First-principles data

Compound & Space group & Method & Remark & Result & experiment \\
\hline
Li$_{3}$AsSe$_{4}$ & I$\bar{4}$2m & r2SCAN meta-GGA & without LO-TO splitting & highest zone-center phonon 375 cm-1 & - \\
CsTaO$_{2}$F$_{2}$ & P4/mmm & HSE06 hybrid DFT & without LO-TO splitting & highest zone-center phonon 558 cm-1 & - \\
Lu$_{2}$ZrO$_{2}$I$_{4}$ & P3m1 & r2SCAN, averaged at 300 K & - & mean hole mass 0.62 mₑ & - \\
Pb2HgO2Cl2 & C2/m & HSE06 hybrid DFT & - & calculated band gap 3.19 eV & - \\
Y(CO3)F & P-62c & r2SCAN meta-GGA & - & calculated least direct gap 5.35 eV & - \\
RuAs2P2 & P21/c & r2SCAN+rVV10 & - & density 6.12 g/cm³; cohesive energy 4.34 eV/atom & - \\
RbBa$_{2}$YS$_{4}$ & R$\bar{3}$m & r2SCAN meta-GGA & - & magnetic moment 0.00 μB/atom & - \\
YbAgGe & P$\bar{6}$2m & r2SCAN meta-GGA & - & volume 20.6 Å³/atom & volume = 19.81 Å³/atom (diffraction) \\
TlBiO$_{2}$ & Pmm2 & HSE06 hybrid DFT & - & calculated least direct gap 1.89 eV; density 8.28 g/cm³; energy above competing phases 43 meV/atom & - \\
GaPSe$_{3}$ & R$\bar{3}$ & derived from a calculation of effective masses (r2SCAN on HSE06+D3's structure, without spin-orbit coupling) & - & mean electron mass within the layers in r2SCAN 0.47 mₑ & - \\
Cs4AuCl3 & P4/mmm & r2SCAN+rVV10 & - & density 4.97 g/cm³; energy above competing phases 10 meV/atom; cohesive energy 3.18 eV/atom & - \\
Tc6IrSi & P-6m2 & r2SCAN meta-GGA & - & calculated band gap 0.00 eV & - \\
K$_{2}$LiBAs$_{2}$ & Immm & r2SCAN+rVV10 & - & magnetic moment 0.00 μB/atom & - \\
Pd$_{5}$AlI$_{2}$ & I4/mmm & r2SCAN+rVV10 & - & formation energy -0.42 eV/atom & - \\
Re₄MnC₂ & P3̄m1, trigonal & r2SCAN meta-GGA & - & magnetic moment 0.00 μB/atom & - \\
TlAsTe$_{2}$ & R$\bar{3}$m & r2SCAN, of the electrons alone, at long wavelengths & - & birefringence 0.057; refractive index 5.830 & - \\
CuSi4P3 & Amm2 & r2SCAN meta-GGA & - & formation energy -0.18 eV/atom & - \\
ZrReTc & Imma & anisotropic Eliashberg theory in r2SCAN & - & superconducting temperature by anisotropic Eliashberg theory in r2SCAN 17.9 K & - \\
TaSe$_{3}$ (tantalum triselenide) & P2$_{1}$/m & r2SCAN+rVV10 & - & highest plasma frequency 1.56 eV; ratio of the highest to the middle plasma frequency 2.0 & - \\
Ca$_{3}$CuZr$_{2}$N$_{4}$ & R3m & r2SCAN+rVV10 & - & formation energy -1.37 eV/atom & - \\
hexagonal sodium bismuthide & P6$_{3}$/mmc & r2SCAN meta-GGA & - & formation energy -0.51 eV/atom & formation enthalpy = -191 kJ/mol \\
YZnPS & P3m1 & GW (G0W0@r2SCAN) & - & calculated band gap 1.98 eV & - \\
Na$_{4}$P$_{2}$S$_{6}$ (sodium hexathiohypodiphosphate) & C2/m & HSE06 hybrid DFT & - & calculated band gap 3.91 eV & - \\
RbGaBr$_{3}$ & P2$_{1}$/c & r2SCAN+rVV10 & - & magnetic moment 0.00 μB/atom & - \\
Sc2MoC2N & P63/mmc & r2SCAN meta-GGA & - & volume 11.2 Å³/atom & - \\
Rb$_{2}$Hg$_{3}$Cl$_{4}$ & I4/mmm & r2SCAN meta-GGA & - & density 5.04 g/cm³; energy above competing phases 125 meV/atom; cohesive energy 2.08 eV/atom & - \\
CaMgPb2 & P4/mmm & r2SCAN meta-GGA & - & volume 27.4 Å³/atom & - \\
CoP$_{2}$ (cobalt diphosphide) & P2$_{1}$/c & r2SCAN meta-GGA & - & electronic permittivity 21.14; lowest optical vibration 167 cm⁻¹; highest vibration at Γ, with the longitudinal shift 495 cm⁻¹; largest principal refractive index 4.73; mean Born charge of Co -5.11 e & - \\
Rb$_{2}$W$_{2}$O$_{7}$ (rubidium ditungstate) & P2$_{1}$/c & r2SCAN meta-GGA & - & magnetic moment 0.00 μB/atom & - \\
AgGaGeS$_{4}$ (AGGS) & I$\bar{4}$ & TASK & - & calculated excess of the least direct gap over the band gap in TASK 0.15 eV & - \\
BaAuP & P2$_{1}$3 & r2SCAN+rVV10 & - & formation energy -0.98 eV/atom & - \\
SrGeSe2 & P21/c & HSE06 hybrid DFT & - & calculated band gap 2.01 eV & - \\